Calculated properties

MnZrSnO6 (P42nm) by HSE06 → electronic permittivity 5.24, refractive index 2.29, birefringence 0.139, reflectance below the gap 0.154, electronic polarisability 14.3 Å³ per formula unit
As$_2$BaO$_6$ (C2/c) by HSE06 → electronic permittivity 3.06, refractive index 1.75, birefringence 0.129, reflectance below the gap 0.074, electronic polarisability 12.5 Å³ per formula unit
ZnBe3Se4 (P-43m) by HSE06 → electronic permittivity 5.68, refractive index 2.38, birefringence 0.000, reflectance below the gap 0.167, electronic polarisability 21.6 Å³ per formula unit
CoO$_8$Re$_2$ (P-3m1) by r2SCAN+U+rVV10 and HSE06 (remark: has imaginary modes) → electronic permittivity 3.12, refractive index 1.77, birefringence 0.086, reflectance below the gap 0.077, electronic polarisability 16.7 Å³ per formula unit, highest polar longitudinal frequency 1035 cm-1
Gd2CuO4 (Cmce) by HSE06 → electronic permittivity 4.66, refractive index 2.16, birefringence 0.257, reflectance below the gap 0.135, electronic polarisability 11.8 Å³ per formula unit [lab value: Gd2CuO4 (I4/mmm): electronic permittivity = 5.9 (single crystal, in the basal plane, 300 K, infrared reflectance)]
MgSe$_5$Zn$_4$ (P3m1) by r2SCAN → electronic permittivity 5.86, ionic permittivity 2.97, refractive index 2.42, birefringence 0.011, reflectance below the gap 0.172, electronic polarisability 34.6 Å³ per formula unit
Ba3Si6O12N2 (P-3) by HSE06 → electronic permittivity 2.88, refractive index 1.70, birefringence 0.000, reflectance below the gap 0.067, electronic polarisability 29.2 Å³ per formula unit
Sn2ClF3 (P213) by r2SCAN → electronic permittivity 3.76, ionic permittivity 28.7, refractive index 1.94, birefringence 0.000, reflectance below the gap 0.102, electronic polarisability 13.7 Å³ per formula unit
Ba$_2$N$_3$Ta (Cmce) by r2SCAN (remark: has imaginary modes) → electronic permittivity 5.73, refractive index 2.39, birefringence 0.069, reflectance below the gap 0.169, electronic polarisability 17.9 Å³ per formula unit, highest polar longitudinal frequency 975 cm-1
AlBiO$_3$ (P4mm) by r2SCAN (remark: has imaginary modes) → electronic permittivity 5.22, refractive index 2.29, birefringence 0.309, reflectance below the gap 0.153, electronic polarisability 8.24 Å³ per formula unit, highest polar longitudinal frequency 781 cm-1
AsNi$_2$O$_6$Zn (P1) by r2SCAN+U and HSE06 → electronic permittivity 5.31, ionic permittivity 7.60, refractive index 2.30, birefringence 0.324, reflectance below the gap 0.156, electronic polarisability 13.6 Å³ per formula unit
NiSeO$_4$·H$_2$O (C2/c) by HSE06 → electronic permittivity 2.96, refractive index 1.72, birefringence 0.102, reflectance below the gap 0.070, electronic polarisability 8.79 Å³ per formula unit